Computed values

Task: estimate the GGA-PBEsol result for InYTe2 (space group Cccm).
Answer: density of states within about 0.2 eV of the Fermi level 0.457 states/eV per atom

Task: estimate the r2SCAN meta-GGA result for VNb6TaC4 (space group P3m1, no. 156).
Answer: density 8.465 g/cm³, mean distance to the nearest neighbour 2.171 Å, lattice constant a 3.106 Å, lattice constant c 19.67 Å and mean distance from the V site to its 3 nearest neighbours 2.082 Å

Q: What does WC give for Ga2InAgBa (space group Imm2, no. 44)?
A: The density of states within about 0.2 eV of the Fermi level is 0.406 states/eV per atom.

Task: estimate the PET-OMat-S (machine-learned potential) result for Ta4InC2As (space group P-6m2).
Answer: volume 15 Å³ per atom

Task: estimate the HSE06 hybrid DFT result for MgB2GeO6 (space group R-3, no. 148) (pressure: 8 GPa).
Answer: lattice constant a 4.522 Å, lattice constant c 14.07 Å, density 4.288 g/cm³, mean distance to the nearest neighbour 1.488 Å, shortest distance from O to its first shell of neighbours 1.368 Å and longest distance from O to its first shell of neighbours 1.368 Å

In experiments on MoSi2 (I4/mmm), the volume is 13.42 Å³/atom (diffraction).
Q: What does r2SCAN meta-GGA give for moly disilicide (space group Pnma, no. 62)?
A: The volume is 14 Å³ per atom.

Task: estimate the rev-vdW-DF2 result for VHfTaS6 (space group R3).
Answer: density 5.671 g/cm³, mean distance to the nearest neighbour 2.437 Å, lattice constant a 5.943 Å, lattice constant c 17.31 Å and mean distance from the S site to its 3 nearest neighbours 2.466 Å

Q: What does PBEsol+DMFT give for CsCl-type GaRu?
A: The largest lasting moment of a d shell in the paramagnet is 0.159 μB, the largest instantaneous moment of a d shell is 1.468 μB and the mass enhancement of the quasiparticles is 1.234.

Q: What does HSE06 hybrid DFT give for Pd9V7 (space group I4/mmm, no. 139) (at the lattice parameters of Mn7Pd9)?
A: The calculated band gap is 0.0 eV.

In experiments on KHSe (R-3m), the formation enthalpy is -35.9 kcal/mol, or -0.519 eV/atom (298 K).
Task: estimate the RPA@r2SCAN result for KHSe (space group P2_1/m, no. 11) (remark: doubtful: it includes the strain energy of another functional's geometry).
Answer: formation energy -0.8 eV per atom

Q: What does WC give for lutecium (space group P6_3/mmc, no. 194) (uniaxial [11-20] strain of +0.75%)?
A: The density of states within about 0.2 eV of the Fermi level is 1.725 states/eV per atom and the mean Fermi velocity is 2.919 10⁵ m/s.

Task: estimate the HSE06 hybrid DFT result for HfNb2MoC4 (space group C2/m) (+1.5% uniaxial strain along [001]).
Answer: density of states within about 0.2 eV of the Fermi level 0.294 states/eV per atom

Q: What does TASK give for C4S6 (space group P2_1/c, no. 14) ((010) biaxial strain, ε_∥ = -3%, ε_⊥ = 0) (remark: doubtful)?
A: The electron effective mass is 1.70 electron masses.

Q: What does HSE06 hybrid DFT give for zinc(II) chloride (space group R-3m, no. 166)?
A: The calculated smallest direct gap is 5.855 eV.

Task: estimate the MACE-MPA-0 (machine-learned potential) result for MnIr3Al2 (space group P4/mmm) (remark: not the ground state).
Answer: volume 14 Å³ per atom

Q: What does DFT-LDA give for CrLaCl2F4 (space group I4/mmm, no. 139) ((001) biaxial strain, ε = +2%)?
A: The volume is 22 Å³ per atom.

Q: What does HSEsol give for Ni4PtIrSi6 (space group Pmm2, no. 25)?
A: The calculated band gap is 0.0 eV.

As measured, LaAlO3 (R-3c) has a volume of 10.85 Å³/atom (diffraction).
Task: estimate the GGA-PBEsol result for rhombohedral lanthanum aluminium oxide (space group R-3c, no. 167).
Answer: volume 11 Å³ per atom

Task: estimate the r2SCAN meta-GGA result for IrNb5 (space group C2/m, no. 12).
Answer: density 10.53 g/cm³, mean distance to the nearest neighbour 2.794 Å, lattice constant a 10.24 Å, lattice constant b 3.308 Å, lattice constant c 6.454 Å and β of the conventional cell 108.6 °

Task: estimate the G0W0+BSE result for Zn3CdS3Se (space group Cm, no. 8).
Answer: refractive index at 589 nm with excitons 2.551

Q: What does r2SCAN meta-GGA give for magnesium fluorotitanate (space group P-31c, no. 163)?
A: The calculated band gap is 5.3 eV.

Q: What does r2SCAN+rVV10 give for Sn4S3Se (space group Amm2, no. 38) (pressure: 1.5 GPa)?
A: The volume is 24 Å³ per atom.

Task: estimate the N12 result for SnPbTe2 (space group P-1, no. 2) (P-1 ordering).
Answer: calculated band gap 0.3 eV

Task: estimate the PET-OMat-S (machine-learned potential) result for Ni5Os4 (space group I4/mmm, no. 139).
Answer: volume 13 Å³ per atom

Q: What does GGA-PBEsol give for Al6Cu3Rh (space group P3m1, no. 156) (remark: without LO-TO splitting)?
A: The highest zone-center phonon is 373 cm⁻¹.

Q: What does r2SCAN meta-GGA give for Mo2W2TiTa (space group I4/mmm, no. 139)?
A: The volume is 16 Å³ per atom.

As measured, BiCuS2 (Pnma) has a volume of 21.81 Å³/atom (diffraction).
Task: estimate the SevenNet-0 (machine-learned potential) result for BiCuS2 (space group R-3m, no. 166).
Answer: volume 20 Å³ per atom

Q: What does r2SCAN meta-GGA give for Ti2GeAs3 (space group P-4m2, no. 115)?
A: The volume is 17 Å³ per atom.

Task: estimate the r2SCAN meta-GGA result for Co2ZrAs2 (space group P-3m1, no. 164) (at the lattice parameters of ZrCo2P2).
Answer: mean distance to the nearest neighbour 2.280 Å and mean distance from the As site to its 4 nearest neighbours 2.202 Å

Task: estimate the PBEsol+D3(BJ) result for strontium indium oxide (space group I4/mmm, no. 139).
Answer: elastic Debye temperature 400.1 K

Q: What does HSE06 hybrid DFT give for CdCaBaP2 (space group Cmc2_1, no. 36) (remark: doubtful: it includes the strain energy of another functional's geometry)?
A: The formation energy is -1.0 eV per atom.

Task: estimate the B1WC result for C14H18Br2At2N2 (space group P-1, no. 2) (uniaxial [100] strain of -1.5%).
Answer: calculated band gap 3.5 eV